DFT results

We ran PBEsol+D3 on MgZnGeO4 (I212121) (-1.2% uniaxial strain along [010]) and found that its calculated band gap is 2.4 eV.
When AlSc$_{4}$N$_{5}$ (I4/m) is calculated with HSE03, the calculated band gap is 1.1 eV.
We ran GLLB-SC on RbAlSiO$_{4}$ (P6$_{3}$) (+3% uniaxial strain along [11-20]) and found that its calculated band gap is 8.4 eV.
We ran r2SCAN on P$_{2}$TeO$_{8}$ (Pnnm) (started as Pnnm) and found that its calculated band gap is 0.5 eV.
We ran PBE on Li$_{5}$AgCl$_{6}$ (C2/m) and found that its calculated band gap is 3.8 eV.
When CaCo$_{2}$O$_{4}$ (Pnma) (+1% uniaxial strain along [100], other dimensions held) is calculated with revTPSS, the calculated band gap is 0.8 eV.
We ran PBE0@PBE on Ga$_{4}$PAs$_{3}$ (Pmm2) and found that its calculated band gap is 2.3 eV. In experiments on Ga4PAs3 (alloy, F-43m), the band gap is 1.72 eV (film, photoluminescence).
When cubic NaNbO$_{3}$ is calculated with HSEsol, the calculated band gap is 2.8 eV. Experiment gives NaNbO3 (Pm-3m) a band gap of 3.29 eV (cubic perovskite).
We ran optB88-vdW on PtSi (P4/nmm) and found that its calculated band gap is 0.0 eV. Measurements on PtSi (B31, Pnma) find a band gap of 0 eV (a metal, no gap).
We ran rVV10 on Pb$_{2}$OTe (P$\bar{4}$m2) and found that its calculated band gap is 0.0 eV.
We ran PBEsol on orthorhombic ZnGeN$_{2}$ (Pna2$_{1}$) and found that its calculated band gap is 1.8 eV. Measurements on it find a band gap of 3.3 eV (orthorhombic).
When ScVAs2I2 (Cm) is calculated with PBE+D3(BJ), the calculated band gap is 0.0 eV.
When InGa$_{5}$N$_{6}$ (P31m) (-1% biaxial strain in the (10-10) plane) is calculated with PBEsol, the calculated band gap is 1.4 eV.
We ran r2SCAN on CdPbSeTe (R3m) and found that its calculated band gap is 0.4 eV.
When Hf2Nb3 (Fmmm) (+1.5% biaxial strain in the (100) plane, other dimensions held) is calculated with LDA, the calculated band gap is 0.0 eV.
We ran HSE06 on Ge$_{3}$S$_{5}$Se (P3m1) (on the lattice of Sn3S5Se) (remark: doubtful: the step to a band edge, which was taken from another method's bands, may not hold here) and found that its calculated band gap is 0.9 eV.